Calculated properties

PbZrO₃ (lead zirconate) (space group Amm2, orthorhombic) / PBEsol / average volume per atom: 14.5 Å3/atom [measured: volume = 14.36 Å³/atom (diffraction)]
LaPdCu₄ (space group R3m, rhombohedral), at a pressure of 9 GPa / PBEsol / average volume per atom: 14.5 Å3/atom
SiTi (space group I-4m2, tetragonal) / CHGNet 0.3.0 (machine-learned potential) / average volume per atom: 16.2 Å3/atom
HfTaSi₄ (space group F222, orthorhombic) / PBE / average volume per atom: 15.4 Å3/atom
Mg₂Cd₂Se₃Te (space group P3m1, trigonal), +3.6% (0001) biaxial strain / r2SCAN / average volume per atom: 30.4 Å3/atom
VO₂ (vanadium dioxide) (space group Pmc2₁, orthorhombic) / PBE (remark: not the ground state) / average volume per atom: 11.0 Å3/atom [measured: VO2 (P21/c): volume = 9.79 Å³/atom (diffraction)]
cubic calcium titanate (space group Pm-3m, cubic) / revTPSS / average volume per atom: 11.7 Å3/atom [measured: CaTiO3 (Pnma): volume = 11.17 Å³/atom (diffraction)]
Ce₂TiO₆ (space group P-3m1, trigonal) / MACE-MPA-0+D3(BJ) (machine-learned potential) / average volume per atom: 12.0 Å3/atom
Li₂CuBi (space group Fm-3m, cubic) / PBEsol / average volume per atom: 16.4 Å3/atom
Ru₂PS₂Br (space group P2₁, monoclinic) / PET-MAD-S 1.6 (machine-learned potential) / average volume per atom: 16.4 Å3/atom
CsNiCl3-type cesium cadmium bromide, uniaxial strain ε = -1% along [11-20] / PET-OMAD-S (machine-learned potential) / average volume per atom: 33.5 Å3/atom [measured: unstrained CsCdBr3 (P63mc): volume = 34.87 Å³/atom (293 K, diffraction)]
MgZnO₂ (space group P3m1, trigonal), P3m1 site ordering, fraction of unlike pairs = 33% / PBE / average volume per atom: 12.4 Å3/atom